Computed values

Task: estimate the GW (G0W0@PBE) result for AlTaO4 in P-4m2.
Answer: calculated Eg 4.58 eV

Q: What does DFT-PBEsol give for a sheet of GaTe (+2.4% biaxial strain in its plane)?
A: The calculated Eg is 1.33 eV.

Task: estimate the PBE+D3 result for GeSiAs2Cl2 in C2 (under biaxial strain of +2.25% in the (001) plane, other dimensions fixed).
Answer: calculated Eg 1.05 eV

Q: What does DFT-r2SCAN give for AlBP2 in P3m1 (in the GaBP2 lattice)?
A: The calculated Eg is 0.80 eV.

In experiments on Te (hexagonal, P3121), the band gap is 0.34 eV.
Task: estimate the DFT-HSE06 result for Te in Pm-3m (C2/m starting geometry).
Answer: calculated Eg 0.00 eV

As measured, Pd (phase not stated) has a band gap of 0 eV (a metal, no gap).
Task: estimate the WC result for dhcp Pd.
Answer: calculated Eg 0.00 eV

Task: estimate the DFT-r2SCAN result for NbTiV2Si4 in Pmmm (biaxially strained by +2% in the (010) plane).
Answer: calculated Eg 0.00 eV

Q: What does DFT-PBEsol give for GaAlPAs in Pmm2 (under uniaxial strain of -2.4% in the [010] direction, other dimensions fixed)?
A: The calculated Eg is 0.93 eV.

Experiment gives unstrained AlAs (cubic, F-43m) a band gap of 2.16 eV (indirect).
Task: estimate the GW (G0W0@PBE) result for AlAs (under biaxial strain of +2% in the (111) plane, other dimensions fixed).
Answer: calculated Eg 1.98 eV

Q: What does DFT (LDA) give for HgZnSSe in R3m (under biaxial strain of +3% in the (0001) plane, other dimensions fixed) (remark: doubtful: the gap is so narrow that the bands may be crossed or inverted)?
A: The calculated Eg is 0.03 eV.

Task: estimate the GW (G0W0@PBE) result for Al2PAs in R3m.
Answer: calculated Eg 2.05 eV

Task: estimate the r²SCAN+rVV10 result for Ga3Al in I4/mmm.
Answer: calculated Eg 0.00 eV

Experiment gives WO3 (P21/c) a band gap of 2.75 eV (crystalline).
Task: estimate the GW (G0W0@PBE) result for ReO3-type WO3.
Answer: calculated Eg 1.00 eV

Q: What does GW (G0W0@PBE) give for ZrHfO4 in P-4m2?
A: The calculated Eg is 5.82 eV.

Task: estimate the DFT-PBEsol result for Sn2GeSi2 in R3m (biaxially strained by +2% in the (0001) plane).
Answer: calculated Eg 0.00 eV

Task: estimate the DFT-r2SCAN result for ScZrGa2 in Pmmm (-1% biaxial strain in the (001) plane).
Answer: calculated Eg 0.00 eV

Q: What does optB88-vdW give for Cs2MnFeS4 in Imm2 (remark: not the ground state)?
A: The calculated Eg is 0.00 eV.

Q: What does DFT-r2SCAN give for MoReSSe3 in P3m1?
A: The calculated Eg is 0.00 eV.

Task: estimate the DFT-PBEsol result for SrLaFeTiO6 in F-43m.
Answer: calculated Eg 0.00 eV

Q: What does DFT (LDA) give for LaGeSi in I-4m2?
A: The calculated Eg is 0.00 eV.

Task: estimate the DFT-PBE result for LaOs2Si2 in I4/mmm.
Answer: calculated Eg 0.00 eV

Task: estimate the PBEsol+D3(BJ) result for InGaNAs in P3m1.
Answer: calculated Eg 0.00 eV

Q: What does HSE06@PBE give for SnGeSSe in Pmc21 (biaxially strained by +1% in the (001) plane)?
A: The calculated Eg is 1.07 eV.

When unstrained CdZnSe2 (alloy, F-43m) is measured, the band gap is 2.1 eV (experimental value quoted from Adachi's 2009 compilation).
Task: estimate the HSE06@PBE result for CdZnSe2 in P-4m2 (under biaxial strain of +3% in the (001) plane, other dimensions fixed).
Answer: calculated Eg 1.48 eV